With r2SCAN+rVV10, we obtain for Mn2ScO4H (space group P2/c) a volume per atom of 11.3 Å^3/atom.
Calculations on VOF (space group Pmn21) with PBE+U yield a maximum local magnetic moment of 1.52 μB, a volume magnetization μ0M of 0.68 T and a min(E_non-FM) − EFM of 3 meV per magnetic atom.
In experiments on Cu3PS4 (Pmn21), the volume is 17.52 Å³/atom (diffraction). With r2SCAN+rVV10, we obtain for Cu3PS4 (space group I-42m) a volume per atom of 16.9 Å^3/atom.
With r2SCAN meta-GGA, we obtain for Rb2K2RhO4 (space group C2/m) a maximum local magnetic moment of 1.34 μB, a volume magnetization μ0M of 0.00 T and a min(E_non-FM) − EFM of -1 meV per magnetic atom.
Experimentally, TlSbP2S6 (P21) has a band gap of 2.34 eV (powder, diffuse reflectance). With HSEsol, we obtain for TlSbP2S6 (space group P21) a theoretical E_gap of 2.65 eV.
Calculations on HfTi3Ni4 (space group Pm) with r2SCAN meta-GGA yield a density of 8.16 g/cm^3, an energy relative to competing phases of 13 meV/atom, a cohesive energy (E_coh) of 5.29 eV per atom and an electronic density of states at the Fermi level N(EF) of 0.57 per eV per atom.
Calculations on CsNaMn2As2 (space group P4mm) with r2SCAN+rVV10 yield a theoretical direct band gap of 0.67 eV.
With HSE06 hybrid DFT, we obtain for CdAu2F8 (space group I4/m) a theoretical direct band gap of 3.41 eV.
Calculations on CdMn3O4 (space group I-42m) with r2SCAN+U yield a net magnetization of 0.00 μB/atom.
Calculations on P4TeS4 (space group P21) with r2SCAN+D4 yield a volume per atom of 26.9 Å^3/atom.
Calculations on MgSiF6 (space group Fm-3m) with PBE0 yield a volume per atom of 12.3 Å^3/atom.
Calculations on SrCrO2 (space group P4/mmm) with r2SCAN+U yield a maximum local magnetic moment of 2.82 μB, a volume magnetization μ0M of 0.00 T and a min(E_non-FM) − EFM of -265 meV per magnetic atom.
With HSE06 hybrid DFT, we obtain for TlBiOF2 (space group P4/nmm) a theoretical E_gap of 3.15 eV.
Calculations on K2HgO2 (space group I4/mmm) with HSE06 hybrid DFT yield a formation energy of -1.05 eV per atom.
With r2SCAN meta-GGA, we obtain for LuHfOs2 (space group Fm-3m) (no spin) a formation energy of -0.50 eV per atom.
With r2SCAN meta-GGA, we obtain for LiCuF2 (space group R-3m) a formation energy of -2.22 eV per atom.
Calculations on Ruddlesden–Popper NaSmTiO4 (space group P4/nmm) with r2SCAN meta-GGA yield a volume per atom of 12.7 Å^3/atom.
With rev-vdW-DF2, we obtain for 2H-TaSe2 (space group P63/mmc) a net magnetization of 0.00 μB/atom.
With r2SCAN meta-GGA, we obtain for YMnZn (space group P-62m) a formation energy of -0.23 eV per atom.
With r2SCAN+D4, we obtain for PCl4 (space group P21) an energy relative to competing phases of 25 meV/atom.
Calculations on Hf2MnIr (space group P4/mmm) (element: H) with the filling of voids (a learned potential's choice of filling) yield an incorporated H content x (atoms/f.u.) of 1.
Calculations on LiCo3Ge2O8 (space group C2/c) with r2SCAN+U yield a maximum local magnetic moment of 2.99 μB, a volume magnetization μ0M of 0.00 T and a min(E_non-FM) − EFM of -1 meV per magnetic atom.
With r2SCAN+rVV10, we obtain for BeSbF5 (space group P1) a volume per atom of 13.8 Å^3/atom.
Calculations on AgAsSe2 (space group P2/c) with r2SCAN meta-GGA yield a density of 4.89 g/cm^3 and a cohesive energy (E_coh) of 2.78 eV per atom.